DFT results

MS1 gives antimony selenobromide [P6_3mc] (remark: doubtful: it includes the strain energy of another functional's geometry) a formation enthalpy of -0.41 eV atom⁻¹.
DFT-LDA gives Co3Ta [P6_3/mmc] (remark: doubtful: it includes the strain energy of another functional's geometry) a formation enthalpy of -0.29 eV atom⁻¹.
HSE06 hybrid DFT predicts that Zn4RhIrCa2 [Amm2] has a mean atomic volume of 19.5 Å^3/atom.
r2SCAN+rVV10 gives Al5PtCoTa [Pmm2] a mean atomic volume of 14.3 Å^3/atom.
HSE06 hybrid DFT predicts that Ta2PbBaS6 [P4/mmm] (remark: doubtful) has an electronic DOS in a window of about ±0.2 eV centered on the Fermi energy of 0.215 states/eV per atom.
DFT (PBEsol) gives Y4CuAg3Te8 [P-4] a mean atomic volume of 34.6 Å^3/atom.
r2SCAN meta-GGA gives CoLiN [Pmn2_1] ((010) plane strained biaxially by +4.5%) a mean atomic volume of 9.8 Å^3/atom.
DFT-LDA predicts that Sn4Zn4Ca2SrBa [C2/m] (remark: doubtful: it relaxed to a cell whose proportions differ from the given one's by over 8%) has an electronic DOS in a window of about ±0.4 eV centered on the Fermi energy of 0.246 states/eV per atom.
HSE06+D3(BJ) gives C46H54Si2 [P-1] (remark: doubtful: the cell isn't fully relaxed) a mean atomic volume of 9.2 Å^3/atom. Experimentally, C46H54Si2 (P-1) has a volume of 9.48 Å³/atom (123 K, diffraction).
DFT-LDA gives CdPbSe2 [Pmc2_1] an orientationally averaged effective hole mass (harmonic average) of 0.583 m_e.
r2SCAN+D4 gives C6H6In2F2O4 [P-1] (remark: without LO-TO splitting) a highest optical phonon frequency at Γ of 3525 cm⁻¹.
DFT (PBEsol) predicts that InCu3SrS4 [Ama2] has a formation enthalpy of -0.75 eV atom⁻¹.
DFT (PBEsol) predicts that AlTi12Si5C6 [P-62m] has a calculated band gap Eg of 0.00 eV.
r2SCAN+rVV10 predicts that NiSr2O3Br [P4/nmm] has a mean atomic volume of 16.1 Å^3/atom.
SCAN predicts that PtHf3 [Pm-3n] (remark: doubtful: it includes the strain energy of another functional's geometry) has a formation enthalpy of -0.73 eV atom⁻¹.
HSE06 hybrid DFT predicts that NaCl-type zinc sulphide has a bulk modulus B0 of 96 GPa. In the lab, it shows a bulk modulus of 103.6 GPa (6-coordinate, high-pressure phase).